{"formula": "triclinic Fe2Pt2O7", "sg": "No. 2", "xc": "PBEsol+DMFT at 600 K with no U on the anions", "photon energy at which an insulator's absorption reaches 5 per μm by DMFT [eV]": 1.2, "absorption coefficient at 633 nm by DMFT [per μm]": 17.0, "reflectance at 633 nm by DMFT [%]": 29, "gap of the paramagnet in DMFT's optics [eV]": 0.7, "solar absorptance of a 200 nm film by DMFT [%]": 77}
{"formula": "orthorhombic carborundum (SiC)", "sg": "No. 31", "xc": "r2SCAN meta-GGA", "net magnetic moment [μB per atom]": 0.0}
{"formula": "hexagonal Zr6BeB11 (11-22) surface", "sg": "No. 189", "xc": "r2SCAN meta-GGA", "surface energy [J/m²]": 3.0}
{"formula": "cubic ordered Na1.5Li1.5FeF6", "sg": "No. 230", "xc": "r2SCAN meta-GGA", "volume [Å³ per atom]": 12, "measured": "volume 11.88 Å³/atom (diffraction)"}
{"formula": "Tc7N", "sg": "R-3", "xc": "r2SCAN meta-GGA", "net magnetic moment [μB per atom]": 0.0}
{"formula": "orthorhombic LiYB4 (2 2 1) surface", "sg": "No. 65", "xc": "r2SCAN meta-GGA", "work function [eV]": 3.2}
{"formula": "CsHgAlSe3", "sg": "P21/c", "case": "(011) surface", "xc": "r2SCAN meta-GGA", "ionization potential [eV]": 4.9}
{"formula": "cubic LiIrIn2", "sg": "No. 225", "xc": "Meep, on r2SCAN+rVV10", "contrast of the mask's dense lines [%]": 92.0, "mask's difference in best focus between two pitches [nm]": 7.4}